HgIn₂SnSe₂S₄ (I4₁/amd, tetragonal) | HSE06 hybrid DFT | calculated bandgap energy: 1.35 eV
ordered Hf₀.₅Zr₀.₅O₂ (P2₁, monoclinic) | DD-RSH-CAM with spin-orbit coupling | calculated bandgap energy: 6.65 eV
Ag₁₆Cd₇PdSi₈Se₂₄S₈ (Cm, monoclinic) | HSEsol | calculated bandgap energy: 0.67 eV
Gd₁₆Si₈O₃₉ (P1, triclinic) | HSE06 hybrid DFT | calculated bandgap energy: 4.24 eV
monoclinic HfO₂ (P2₁/c, monoclinic) | HSE06 hybrid DFT | calculated bandgap energy: 5.71 eV; vs experimental value: band gap = 5.9 eV
ordered Ga₀.₁₂₅Al₀.₈₇₅Sb (P3m1, trigonal) | HSE06 hybrid DFT | calculated bandgap energy: 1.32 eV
Laves phase CsBi2 (Fd-3m) | r2SCAN+rVV10 | calculated bandgap energy: 0.00 eV; vs experimental value: band gap = 0 eV (a metal, no gap)
Rb₂LiAlAs₂ (Ibam, orthorhombic), start: r²SCAN | GW (G0W0@r2SCAN) | calculated bandgap energy: 2.94 eV
Cr3N4 (P-6m2) | r2SCAN meta-GGA | calculated bandgap energy: 0.00 eV
Li₂GdSiN₃ (C2/m, monoclinic) | HSE06 hybrid DFT | calculated bandgap energy: 3.14 eV
Ti₇Sn₁₆TeO₄₈ (Cmmm, orthorhombic) | HSE06 hybrid DFT | calculated bandgap energy: 1.90 eV
Pt₃Ga₃Ge₄ (Im3̄m, cubic) | r2SCAN meta-GGA | calculated bandgap energy: 0.00 eV
Lu₅Pt₉ZnSn₄ (I4̄, tetragonal) | r2SCAN meta-GGA | calculated bandgap energy: 0.00 eV
Ba₂Ge₃SiO₁₀ (C2/m, monoclinic) | HSE06 hybrid DFT | calculated bandgap energy: 4.25 eV
BaAc2ThGeS3 (P4/mmm) | r2SCAN meta-GGA | calculated bandgap energy: 0.00 eV
double perovskite Ca₂AlNbO₆ | G0W0 with spin-orbit coupling | calculated bandgap energy: 5.72 eV